DFT results

At the PBE+U level, Zn₂MoO₄(TeO₃) [P2₁] shows a volume of 15.1 Å³/atom. When Zn2MoO4(TeO3) (P21) is measured, the volume is 14.14 Å³/atom (293 K, diffraction). According to vdW-DF2, HoCoO₃ [Pnma] (remark: 4f levels left out) has a calculated least direct gap of 0.56 eV. According to MS2, stibnite Sb2S3 [Pnma] has a longitudinal speed of sound of 3.19 km/s, a transverse speed of sound of 1.90 km/s and a Debye temperature of 203 K. When it is measured, the Debye temperature is 310 K (orthorhombic). At the revPBE level, CsMnBr3 [P63/mmc] shows a lattice constant a of 8.147 Å and a lattice constant c of 6.683 Å. In the lab, it shows a = 7.609 Å (CsNiCl3 type). According to optB86b-vdW, RbTbSe₂ [R-3m] has an energy of formation of -1.80 eV/atom. According to BEEF-vdW, 1T-PtS₂ [P-3m1] has a calculated band gap of 1.22 eV. In the lab, it shows a band gap of 0.95 eV. According to PBE+D3, zircon-type TbVO₄ has an energy of formation of -3.06 eV/atom. At the r2SCAN+D3 level, double perovskite Ba2MgWO6 [Fm-3m] (remark: of the electrons alone, at long wavelengths) shows a refractive index of 2.06 and a birefringence of 0.000. At the revPBE level, 1T-ZrSe2 [P-3m1] (remark: it relaxed far from the starting structure; the highest of several in any direction) shows a LO phonon at Γ of 246 cm⁻¹. At the optB86b-vdW level, brannerite-type MgV₂O₆ shows a calculated band gap of 2.56 eV. According to optB88-vdW, KFeO₂ [Pbca] has a spin moment of Fe of 3.17 μB. Experiment gives KFeO2 (Pbca) an ordered moment of 3.91 μB (for Fe). At the r2SCAN0 level, RbFeMo2O8 [P-3m1] shows a calculated least direct gap of 5.33 eV. At the revPBE+D3 level, V₆O₁₃ [C2/m] shows an elastic constant C33 of 236 GPa, an elastic constant C44 of 59.1 GPa and an elastic constant C66 of 50.2 GPa. According to PBE+D3, BaFeSi4O10 [P4/ncc] (remark: D3 may have made this false) has an energy of formation of -2.65 eV/atom. At the r2SCANh level, Magnéli phase V₄O₇ shows a volume of 10.0 Å³/atom. Experimentally, V4O7 (P-1) has a volume of 9.82 Å³/atom (diffraction). At the AM05 level, Be₄B [P4/nmm] shows a bulk modulus of 141 GPa. Experiment gives Be4B (P4/nmm) a bulk modulus of 132 GPa (ceramic, contains BeO and BeB2 impurities and some porosity).